First-principles data

Ga2S3 (01-18) surface (space group R-3m)
functional: r2SCAN+rVV10
remark: perhaps lowered by a distortion
surface energy: 0.32 J/m²

AlLaTeO6 (space group P-6c2), temperature: 300
functional: r²SCAN
lattice thermal conductivity along c at 300 K by the Boltzmann equation in r2SCAN: 11.33 W/(m K)

NiWB (space group P-62m)
functional: r²SCAN
volume: 10.3 Å³ per atom

MgNa2SiS4 (space group C2/c)
functional: r2SCAN+rVV10
volume: 21.6 Å³ per atom

SrZrB2O6 (space group R-3)
functional: r²SCAN
density: 4.02 g/cm³
energy above competing phases: -3 meV/atom
cohesive energy: 6.86 eV/atom

Ta2Au3Cu3Se8 (space group C222)
functional: AMSET without the carriers' screening of phonons (r2SCAN's bands fitted to HSE06's, with spin-orbit coupling)
share of polar phonons in the pure crystal's scattering of holes at 600 K: 90 %
ratio of the best axis's peak power factor with holes at 600 K by AMSET to the worst axis's at that doping: 4.3
peak power factor with holes at 600 K by AMSET along the best axis: 28.1 μW/(cm K²)
conductivity with 10¹⁹ holes per cm³ at 600 K by AMSET: 56 S/cm
mobility with 10¹⁹ holes per cm³ at 600 K by AMSET: 35 cm²/(V s)

CsI2Cl5 (1-12) surface (space group P-1)
functional: r2SCAN+rVV10
surface energy: 0.19 J/m²

ordered In0.5Al0.5P (space group I-42d)
functional: HSE
calculated least direct gap: 2.34 eV
experiment: In0.5Al0.5P (zincblende random alloy, F-43m): smallest direct gap 2.6 eV (film, low-temperature optical absorption)